With mBJ, we obtain for zirconium titanium oxide (ZrTiO4) (I-4m2) a calculated bandgap energy of 3.07 eV. As measured, ZrTiO4 (alloy, Pbcn) has a band gap of 3.65 eV (diffuse reflectance at room temperature). Calculations on KSrCO3F (P-6m2) (+1.5% uniaxial strain along [0001]) with GW (G₀W₀@PBE) yield a calculated bandgap energy of 6.75 eV. In experiments on unstrained KSrCO3F (P-6m2), the optical gap is 6.36 eV (single crystal, UV transmission cut-off wavelength). With r²SCAN, we obtain for Ni7Al2Sn2 intermetallic (P-6m2) a calculated bandgap energy of 0.00 eV. With GGA-PBE, we obtain for In5Al3N4P4 (P3m1) (+1% biaxial strain in the (0001) plane) a calculated bandgap energy of 0.00 eV. With B3LYP, we obtain for tetragonal zircon BiVO4 a calculated bandgap energy of 4.14 eV. With r²SCAN, we obtain for a 2D sheet of InGe2SbS5 (+2.4% biaxial strain in its plane) a calculated bandgap energy of 0.93 eV. Calculations on delafossite AgRhO2 (R-3m) with WC yield a calculated bandgap energy of 0.40 eV. As measured, it has a band gap of 1.7 eV (powder, diffuse reflectance). With HSE06, we obtain for cadmium zinc tin oxide (CdZnSnO4) (Pmc21) a calculated bandgap energy of 1.99 eV. Calculations on MgCd3Zn3O7 (Cm) (+1.6% uniaxial strain along [001], other dimensions held) with mBJ yield a calculated bandgap energy of 2.00 eV. With HSE06, we obtain for barium lead oxide (Ba3PbO) (Pm-3m) (on the lattice of Sr3PbO) a calculated bandgap energy of 0.00 eV. With PBE0, we obtain for HgCdSeTe (R3m) a calculated bandgap energy of 0.89 eV. Calculations on beta-Ga2O3 (+1% biaxial strain in the (001) plane) with GGA-PBEsol yield a calculated bandgap energy of 1.66 eV. Experimentally, unstrained Ga2O3 (C2/m) has a band gap of 4.9 eV (bulk).